First-principles data

According to LAK, Mg2BeP2 (P3m1) has a magnetic moment of 0.00 μB/atom.

At the r²SCAN level, CeFeSi₃ (#107) (remark: the magnetic order is undecided) shows a magnetic moment of 0.00 μB/atom.

At the r²SCAN level, TlTaS₃ (#36) shows a calculated smallest direct gap of 1.07 eV. Experimentally, TlTaS3 (chain structure of edge-sharing double octahedra, Pnma) has a band gap of 0.78 eV (powder, optical measurement).

At the r2SCAN+rVV10 level, ThZrCl₈ (#82) shows an atomic volume of 24.3 A^3/atom.

According to r2SCAN+rVV10, RaNi₂Sb₂ (#12) has a magnetic moment of 0.00 μB/atom.

At the r²SCAN level, ScNb₃S₆ (#182) shows an atomic volume of 18.9 A^3/atom.

According to r2SCAN+rVV10, BaAu2SnTe4 (I222) has a density of 7.04 g/cm³, an energy above the convex hull of competing phases of 35 meV/atom and a cohesive energy Ec of 3.53 eV per atom.

At the r²SCAN level, MnFe₃B (#38) shows a largest atomic magnetic moment of 3.15 μ_B, a saturation magnetization of 0.00 T, an absolute DOS spin polarization at EF of 0.0 % and an energy gain of the FM state over the most stable alternative spin configuration of -18 meV per magnetic atom.